[PBEsol] ZrGeSi in Cmcm: cell volume per atom = 17.0 Å3/atom
[r2SCAN] triclinic Zn2Sn3Ta2O13 in P-1: cell volume per atom = 11.8 Å3/atom
[r2SCAN] WN2 in Fd-3m: cell volume per atom = 25.7 Å3/atom [measured: WN2 (R-3m): volume = 13.18 Å³/atom (diffraction)]
[r²SCAN+rVV10] triclinic Cs2CuTaSe4 in P1: cell volume per atom = 33.7 Å3/atom
[r2SCAN] orthorhombic Ba2MgTe3 in Pnma: cell volume per atom = 38.0 Å3/atom
[r²SCAN+rVV10] monoclinic AgCd3Pd(PO4)3 in C2/c: cell volume per atom = 12.6 Å3/atom
[r2SCAN] monoclinic Cs2GaAlTi2O8 in P2_1: cell volume per atom = 18.6 Å3/atom
[r2SCAN] hexagonal Zr7W2Ge2C8 in P6_3/mmc: cell volume per atom = 13.4 Å3/atom
[r²SCAN+U] tetragonal LiCuO2 in I4_1/amd: cell volume per atom = 9.1 Å3/atom
[HSE06+D3] hexagonal In3GaN4 in P6_3mc: cell volume per atom = 14.0 Å3/atom
[r²SCAN+rVV10] tetragonal Ca(PF6)2 in P-4m2: cell volume per atom = 12.7 Å3/atom
[r²SCAN+U] monoclinic Ca4V2O9 in P2_1/c: cell volume per atom = 14.2 Å3/atom
[r2SCAN] triclinic Be8Ge8P15N in P1: cell volume per atom = 16.8 Å3/atom
[r2SCAN] hexagonal SrGd3YSi3O13 in P6_3: cell volume per atom = 12.8 Å3/atom
[r2SCAN] monoclinic Pd2GaGe in P2_1/m: cell volume per atom = 15.9 Å3/atom
[r²SCAN+U+rVV10] monoclinic Mn(AsF6)2 in P2_1: cell volume per atom = 12.3 Å3/atom
[r²SCAN+rVV10] monoclinic In2Se3 in Cc: cell volume per atom = 29.1 Å3/atom [measured: In2Se3 (R-3m): volume = 27.85 Å³/atom (diffraction)]
[PBEsol] tetragonal Cs3KRa4Bi4Te4O24 in P-42m: cell volume per atom = 15.8 Å3/atom
[r2SCAN] orthorhombic BeZnP4 in Pbca: cell volume per atom = 17.8 Å3/atom
[r2SCAN] tetragonal NaPd2Si2 in I4/mmm: cell volume per atom = 16.9 Å3/atom
[r²SCAN+U] delafossite CuCoO2 in R-3m, no spin: cell volume per atom = 9.8 Å3/atom [measured: CuCoO2 (R-3m): volume = 10.05 Å³/atom (diffraction)]
[HSE06+D3] monoclinic LiHgCdInS4 in P2/m: cell volume per atom = 22.6 Å3/atom
[r²SCANh] Ca15Sc(BO3)(SeO3)15 in P1: cell volume per atom = 13.8 Å3/atom
[r2SCAN] PdSi in P213: cell volume per atom = 14.2 Å3/atom [measured: PdSi (Pnma): volume = 14.51 Å³/atom (diffraction)]
[r2SCAN] tetragonal InAl3N4 in I-42m: cell volume per atom = 11.5 Å3/atom
[r2SCAN] trigonal Pd3Au8In in P3m1: cell volume per atom = 17.1 Å3/atom
[r2SCAN] ScPtSn in F-43m: cell volume per atom = 21.6 Å3/atom [measured: ScPtSn (P-62c): volume = 19.13 Å³/atom (diffraction)]
[r2SCAN] orthorhombic NiIr2Pt6 in Immm: cell volume per atom = 14.6 Å3/atom
[r2SCAN] monoclinic Sr16CrTe15O64 in P2: cell volume per atom = 15.3 Å3/atom
[r²SCAN+rVV10] monoclinic Mg2ZnS3 in Cc: cell volume per atom = 21.4 Å3/atom
[r²SCAN+rVV10] Cu2GaBTe4 in I-4: cell volume per atom = 24.1 Å3/atom
[r2SCAN] W3Al2Si4 in C2: cell volume per atom = 13.9 Å3/atom